Simulation summary

According to BLYP, monoclinic nickel tungsten oxide (P2/c, no. 13) (+2.4% uniaxial deformation along [100], cell otherwise fixed) has a maximum atom-resolved spin moment of 1.565 Bohr magnetons. Experiment gives NiWO4 (P2/c) an ordered moment of 2.25 μB (for Ni, by neutron diffraction, on a single crystal).

At the PBE+D3(BJ) level, tetragonal lithium aluminum ditelluride (I-42d, no. 122) shows a theoretical band gap of 2.28 eV.

At the DFT (LDA) level, orthorhombic hafnium zirconate (Pmmn, no. 59) (remark: doubtful: it includes the strain energy of another functional's geometry) shows a formation energy per atom of -3.90 eV/atom.

According to DFT-PBE, orthorhombic NiCuZn2 (Pmmm, no. 47) has a speed of sound (shear waves, polycrystal) of 2.228 km/s and a Debye characteristic temperature from elastic data of 321.2 K.

At the CHGNet 0.3.0 (machine-learned potential) level, hexagonal LiGaGe (P63mc, no. 186) (under biaxial strain of +1% in the (0001) plane) shows a mean atomic volume of 18.5 Å³/atom. As measured, unstrained LiGaGe (P63mc) has a volume of 17.07 Å³/atom (diffraction).

At the DFT-PBEsol level, rhombohedral ScZnAlO4 (R3m, no. 160) (under biaxial strain of +1% in the (0001) plane) shows a min. optical phonon freq. at Γ (imag. as negative) of 108.3 cm-1.

According to PBE+U, rhombohedral EuNi3Al9 (R32, no. 155) has a mean atomic volume of 16.6 Å³/atom.

According to DFT-PBE, orthorhombic GeSi2O6 (C222, no. 21) (pressure: 12 GPa) has a mean atomic volume of 13.6 Å³/atom.

According to PBE0, H12CrAs4Cl2I (C2/m) has a theoretical band gap of 3.37 eV.

According to DFT-PBEsol, cubic Na2AuScF6 (Fm-3m, no. 225) has a mean atomic volume of 16.8 Å³/atom.

According to GW (G0W0 from LDA), oldhamite (calcium monosulfide) (pressure: 6 GPa) has a theoretical direct gap Eg,dir of 4.877 eV. When CaS (Fm-3m) at ambient pressure is measured, the smallest direct gap is 5.3 eV.

At the SevenNet-l3i5 (machine-learned potential) level, orthorhombic LaMnSi2 (Cmcm, no. 63) (under biaxial strain of +1.2% in the (100) plane) shows a strain energy Es of 2.531 meV atom⁻¹ and a mean in-plane stress σ∥ (positive = tensile) of 1.762 GPa.

At the DFT-PBEsol level, rhombohedral SnSi4Ge5 (R3m, no. 160) (under biaxial strain of -2.25% in the (0001) plane) shows a DOS within ~0.2 eV of EF of 0.098 states/eV per atom, a strain energy Es of 12.26 meV atom⁻¹ and a mean in-plane stress σ∥ (positive = tensile) of -3.783 GPa.

According to DFT (LDA), monoclinic CoNiGeSi (P21, no. 4) (under biaxial strain of -0.5% in the (100) plane) has a density of states at the Fermi level of 0.446 states/eV per atom, a strain energy Es of 0.537 meV atom⁻¹ and a mean in-plane stress σ∥ (positive = tensile) of -1.528 GPa.

At the DFT (r2SCAN) level, trigonal GeTi3O8 (P312, no. 149) (under uniaxial strain of -4.5% in the [0001] direction) shows a min. optical phonon freq. at Γ (imag. as negative) of -77.54 cm-1.

At the PET-OMat-S (machine-learned potential) level, zinc-blende GaSb (F-43m) shows a mean atomic volume of 30.0 Å³/atom.

According to DFT-PBE, cubic Pb2NbZrO6 (Fm-3m, no. 225) (remark: without LO-TO splitting) has a top zone-centre optical mode of 751 cm-1.

At the DFT-PBEsol level, orthorhombic TaCoAl2 (Fmmm, no. 69) (under uniaxial strain of +0.8% in the [010] direction) shows a DOS within ~0.4 eV of EF of 0.924 states/eV per atom, a maximum atom-resolved spin moment of 1.019 Bohr magnetons, a strain energy Es of 0.645 meV atom⁻¹ and an axial stress under uniaxial loading (tensile positive) of 1.688 GPa.

According to SevenNet-l3i5 (machine-learned potential), Ca2ZrTiO6 (Pmm2) (remark: doubtful: it relaxed to a cell whose proportions differ from the given one's by over 8%; without LO-TO splitting) has a top zone-centre optical mode of 736 cm-1.

At the revPBE level, rhombohedral Sn3SiO8 (R-3, no. 148) shows a hole effective mass (harmonic mean over directions) of 2.255 m_e.

At the DFT (r2SCAN) level, cubic Nb3Au (Pm-3n, no. 223) (under uniaxial strain of -2% in the [111] direction) (remark: doubtful: the average over energy may be far from the value at the Fermi level itself, and can even change the other way) shows a DOS within ~0.2 eV of EF of 1.379 states/eV per atom.

According to PBE+D3, hexagonal rubidium graphite (P6/mmm, no. 191) (under biaxial strain of -2% in the (0001) plane) (remark: doubtful) has a strain energy Es of 23.01 meV atom⁻¹.

At the DFT-PBE level, rhombohedral CrZr3N4 (R-3m, no. 166) shows a DOS spin polarization near EF of -20.37 % and a maximum atom-resolved spin moment of 2.136 Bohr magnetons.

At the WC level, Nb2MnFe (P4/mmm) (remark: doubtful) shows an average Fermi velocity of 3.162 10⁵ m/s.